First-principles data

antimony(III) oxide fluoride (SbOF) in P212121 | r2SCAN+D4 | V/N: 16.7 Å³/atom [measured: SbOF (Pnma): volume 16.62 Å³/atom (diffraction)]